Calculated properties

formula	symmetry	system	theory	remark	calculated smallest direct gap [eV]	experiment
NaLaTe2	R-3m, #166	(10-10) surface plane, 7.9 Å thick	r2SCAN	-	1.969	-
3R-MoS2	-	sheet, 3-layer	RPBE	-	1.635	-
GaPO4	I-4	(100) surface, 7.4 Å film	PBE	-	3.243	bulk GaPO4 (P3121): band gap 7.1 eV
CsSrBr3	Pnma, #62	(1 0 0) surface plane, 12.6 Å thick	PBE+D4	-	4.135	-
alpha-ThSiO4	-	(1 1 0) surface plane, 7.6 Å thick	HSE06	-	5.672	-
GeSi5	Imm2, #44	(1 0 0) surface plane, H-terminated 7.8 Å slab	PBEsol	-	1.185	-
WMoSe4	Pmmn	sheet, 3 layers	HSE06@PBE	-	1.690	bulk WMoSe4 (alloy, P63/mmc): smallest direct gap 1.6 eV (80 K, reflectance)
HfSn2S6	C2/m, #12	sheet, 2-layer	PBE	-	1.413	-
HfSnS4	Imma	-	HSE06@PBE	-	1.168	-
Cs2Se	Pnma	-	PBEsol	-	1.955	-
TiO2	-	(001) film, about 9 Å thick, with Se for the outermost O	HSE06	-	2.925	-
As2Sb2SeTe5	Pm, #6	-	HSE06	doubtful: the step to a band edge, which was taken from another method's bands, may not hold here	0.429	-
BiSbSe2Te	R3m, #160	-	r²SCAN+D3(BJ)	-	0.572	BiSbSe2Te (alloy, R-3m): band gap 0.16 eV (300 K, onset of infrared transmittance)
InGaSe2	Cm, #8	-	HSE06@PBE	-	1.977	-
beta-Si3N4	P63/m, #176	(0001) surface plane, 5.8 Å thick	PBEsol+D3	-	2.236	bulk Si3N4 (cubic spinel, Fd-3m): band gap 4.8 eV (powder, soft X-ray absorption and emission spectroscopy)
CsCl	-	(001) film, ~14 Å thick	HSE06	-	5.855	-